Simulation summary

crystal	space group	functional	volume [Å^3/atom]	measured
In	P63/mmc	MACE-MPA-0 (machine-learned potential)	27	In (I4/mmm): volume = 26.02 Å³/atom (diffraction)
Ba2ZnTeO6	Fm-3m	PBE	15	-
Cs2Pd3Se4	Fmmm	PBEsol	28	-
GaAl2P3	P3m1	PET-OMat-S (machine-learned potential)	21	-
Re3Co	P6_3/mmc	PET-OMat-S (machine-learned potential)	14	-
Al4P3As	Cm	PET-OMat-S (machine-learned potential)	22	-
Sr2HfZrS6	I4/m	MACE-MPA-0 (machine-learned potential)	24	-
anti-NiAs-type niobium nitride	-	PET-OMAD-S (machine-learned potential)	10	volume = 10.55 Å³/atom (diffraction)
beta-Li2SO4	P21/c	r2SCAN	12	volume = 11.70 Å³/atom (diffraction)
Si4GeCSn2	Cm	PBEsol	21	-
Cd2Zn3S4Se	R3m	PET-OMat-S+D3(BJ) (machine-learned potential)	22	-
ordered Si2.5Ge0.5N4	I-4	r2SCAN	10	-